[DFT-PBEsol] trigonal ordered GaP0.5As0.5 (P3m1), at p = 4.5 GPa (remark: without LO-TO splitting): maximum zone-center phonon frequency (no LO-TO splitting) = 374 1/cm
[CHGNet 0.3.0+D3(BJ) (machine-learned potential)] cubic CsPbF3 (Pm-3m), -0.5% [001] uniaxial strain (remark: without LO-TO splitting): maximum zone-center phonon frequency (no LO-TO splitting) = 205 1/cm
[optB88-vdW] orthorhombic RuB2, +2% [001] uniaxial strain (remark: without LO-TO splitting): maximum zone-center phonon frequency (no LO-TO splitting) = 819 1/cm
[DFT-PBEsol] cubic ordered Ba0.75Sr0.25Te (Pm-3m), -2% [110] uniaxial strain (remark: without LO-TO splitting): maximum zone-center phonon frequency (no LO-TO splitting) = 115 1/cm
[PET-OMat-S (machine-learned potential)] rhombohedral ZnGeN2 (R3m), at p = 5 GPa (remark: without LO-TO splitting): maximum zone-center phonon frequency (no LO-TO splitting) = 756 1/cm [observed: ZnGeN2 (Pna21) at ambient pressure: highest zone-centre phonon 785.9 cm⁻¹ (single crystal, polarized micro-Raman)]
[DFT-PBE] double perovskite Ba2YTaO6 (Fm-3m), -1% [110] uniaxial strain (remark: without LO-TO splitting): maximum zone-center phonon frequency (no LO-TO splitting) = 799 1/cm
[MACE-MPA-0+D3(BJ) (machine-learned potential)] 3R-MoS2, at p = 2 GPa (remark: without LO-TO splitting): maximum zone-center phonon frequency (no LO-TO splitting) = 495 1/cm [observed: MoS2 (P63/mmc) at ambient pressure: highest zone-centre phonon 470 cm⁻¹ (300 K, infrared reflectivity)]
[vdW-DF-cx] tetragonal PbGeO2 (P4/nmm) (remark: without LO-TO splitting): maximum zone-center phonon frequency (no LO-TO splitting) = 500 1/cm
[PET-OMat-S (machine-learned potential)] WTe2, two-dimensional structure (remark: without LO-TO splitting): maximum zone-center phonon frequency (no LO-TO splitting) = 242 1/cm
[GFN1-xTB (tight binding)] monoclinic Si (C2/m) (remark: without LO-TO splitting): maximum zone-center phonon frequency (no LO-TO splitting) = 464 1/cm [observed: Si (Fd-3m): highest zone-centre phonon 521 cm⁻¹ (at room temperature, by Raman spectroscopy)]
[MACE-MPA-0 (machine-learned potential)] orthorhombic W2IrNi (Pmm2) (remark: without LO-TO splitting): maximum zone-center phonon frequency (no LO-TO splitting) = 181 1/cm
[PBE+D3(BJ)] 1T-PtSe2 (P-3m1), -1.2% [1-100] uniaxial strain (remark: without LO-TO splitting): maximum zone-center phonon frequency (no LO-TO splitting) = 218 1/cm
[PET-MAD-S 1.6 (machine-learned potential)] ordered AlSe0.5S0.5, two-dimensional structure (remark: without LO-TO splitting): maximum zone-center phonon frequency (no LO-TO splitting) = 457 1/cm
[DFT-PBE] wurtzite BP (P6_3mc), -1% (0001) biaxial strain (remark: without LO-TO splitting): maximum zone-center phonon frequency (no LO-TO splitting) = 816 1/cm [observed: unstrained BP (zinc blende, F-43m): highest zone-centre phonon 794 cm⁻¹ (300 K, Raman scattering)]
[DFT-PBEsol] norsethite BaMgC2O6 (R-3m) (remark: without LO-TO splitting): maximum zone-center phonon frequency (no LO-TO splitting) = 1456 1/cm
[MACE-MPA-0 (machine-learned potential)] cubic ordered Sn0.5Si0.5O2 (F-43m) (remark: without LO-TO splitting): maximum zone-center phonon frequency (no LO-TO splitting) = 1032 1/cm